DFT results

Zn2SSe [P6_3mc, No. 186], (10-10) facet, d_slab = 13.4 Å / DFT-LDA / ionization potential: 5.58 eV
Fe4RhCo3 [P4/mmm, No. 123], neutral vacancy on the Co sublattice (site 3 of 3), 32-atom supercell, referenced to the pure elements / DFT (PBEsol) / formation energy E_f: 1.82 eV
Zr2As3Se [P4mm, No. 99], neutral H interstitial, supercell of 24 atoms / rVV10 / near-Fermi-level density of states (DOS, window half-width ≈ 0.4 eV): 0.248 states/eV per atom
NbW3Te8 [Pm, No. 6], neutral vacancy on the Te sublattice (site 3 of 8), supercell of 24 atoms / rev-vdW-DF2 / near-Fermi-level density of states (DOS, window half-width ≈ 0.4 eV): 0.419 states/eV per atom
Bi2InSbTe6, two-dimensional crystal / PW91 (remark: doubtful) / electron affinity (EA): 4.92 eV
petříčekite (CuSe2), (010) facet, d_slab = 12.2 Å / r2SCAN meta-GGA / electron work function: 5.21 eV
RhCo [P-6m2, No. 187] / DFT (PBE) / magnetic moment per atom: 1.25 Bohr magnetons per atom
MgZnO2 [P3m1, No. 156], (11-20) facet, d_slab = 6.6 Å / BLYP / electron affinity (EA): 3.43 eV
SnSiO4 [I4_1md, No. 109] / TPSS / calculated bandgap energy: 2.58 eV
SnS2 [Fd-3m, No. 227], Al substituting for Sn, 12.5% Al substitution / DFT (PBEsol) (remark: doubtful) / total spin moment per cell: 0.488 Bohr magnetons / largest on-site spin moment: 0.027 Bohr magnetons
TaMoSe4 [C2/m, No. 12], two-dimensional crystal, 2-layer / DFT-LDA / near-Fermi-level density of states (DOS, window half-width ≈ 0.2 eV): 0.595 states/eV per atom
tetradymite-type Sb2SeTe2 [R-3m], sheet, 2 layers / r²SCAN+D4 / electron affinity (EA): 4.26 eV
CrI3 [P3_112, No. 151], two-dimensional crystal, 1L / PBE+D3(BJ) / electron affinity (EA): 4.39 eV
rutile-type IrO2 / vdW-DF-cx / near-Fermi-level density of states (DOS, window half-width ≈ 0.4 eV): 0.472 states/eV per atom
SiGe [Iba2, No. 45] / r2SCAN meta-GGA / ρ_calc: 4.274 g/cm3 / average nearest-neighbour interatomic distance: 2.368 Å / lattice parameter a: 6.786 Å / b lattice parameter: 6.793 Å / cell parameter along the c axis: 6.790 Å / mean interatomic distance between silicon and its 4 nearest neighbouring atoms: 2.412 Å
CoFe [P-6m2, No. 187], (11-20) facet, d_slab = 8.6 Å / DFT (PBE) (remark: doubtful) / average nearest-neighbour interatomic distance: 2.355 Å / vertical distance between the film's topmost and bottommost nuclei: 7.202 Å / smallest interatomic separation: 2.305 Å
LuZrSb [I4/mmm] / PET-OMat-S (machine-learned potential) / formation energy per atom: -0.73 eV atom⁻¹
TaNbCN [Pmm2, No. 25], (100) facet, d_slab = 7.8 Å / DFT (PBEsol) / surface energy per unit area: 2.97 J/m^2
2H-AlN, (11-20) facet, d_slab = 6.3 Å / DFT (PBE) / average nearest-neighbour interatomic distance: 1.830 Å / vertical distance between the film's topmost and bottommost nuclei: 4.678 Å / smallest interatomic separation: 1.797 Å
Al [I4/mmm, No. 139], substitutional Ag, 1 in every 36 substituted / DFT (PBE) / substitutional energy: 0.11 eV
α-Ga2O3 [R-3c], (0001) surface, 9.0 Å film / DFT (PBEsol) / calculated min. direct gap: 2.999 eV [lab value: bulk Ga2O3 (corundum, R-3c): smallest direct gap 5.32 eV]
Ba3AlNbO7 [I4mm], neutral Li interstitial, 24-atom cell / DFT (PBEsol) / displacement d_max of the most displaced host atom: 0.806 Å
TiSn2S6, Sb substituting for Sn in a sheet, 1 in every 6 substituted / HSE06 hybrid DFT / electron affinity (EA): 5.69 eV
L12 Ni3Fe [Pm-3m, No. 221], (111) facet, d_slab = 6.0 Å / DFT (PBEsol) / average nearest-neighbour interatomic distance: 2.436 Å / vertical distance between the film's topmost and bottommost nuclei: 3.986 Å / smallest interatomic separation: 2.430 Å
HInO2 [Pmn2_1, No. 31], neutral vacancy on the H sublattice, 32-atom supercell, referenced to the pure elements / DFT (PBE) / formation energy E_f: 2.79 eV
PbGeC2 [P3m1, No. 156] / DFT (PBEsol) / lattice parameter a: 3.467 Å / cell parameter along the c axis: 11.47 Å
TiO2-II [Pbcn], (001) surface, 9.8 Å film / HSE06 hybrid DFT / calculated bandgap energy: 4.03 eV [lab value: TiO2 (Pbcn): band gap 3.18 eV (powder, nanostructure, valence-loss EELS and UV-VIS diffuse reflectance)]
Sr4MgZnN4 [Cmmm, No. 65], (100) facet, d_slab = 10.8 Å / r2SCAN meta-GGA / ionization potential: 3.17 eV
BiVP2Br2 [Pm] / DFT-LDA / near-Fermi-level density of states (DOS, window half-width ≈ 0.4 eV): 0.416 states/eV per atom / largest on-site spin moment: 0.000 Bohr magnetons
La2YAlO6 [P2_1, No. 4] / DFT (PBEsol) / mh* (harmonic average over directions): 1.808 m_e / ΔH_mix relative to La3AlO6 (Cmc21) and Y3AlO6 (Cmc21): 4.316 meV per atom
HfSnO4 [Cmmm, No. 65], (010) facet, d_slab = 10.2 Å / DFT (PBEsol) / average nearest-neighbour interatomic distance: 2.022 Å / vertical distance between the film's topmost and bottommost nuclei: 9.512 Å / smallest interatomic separation: 1.980 Å
TaNbP2 [Imm2] / rSCAN / calculated bandgap energy: 0.00 eV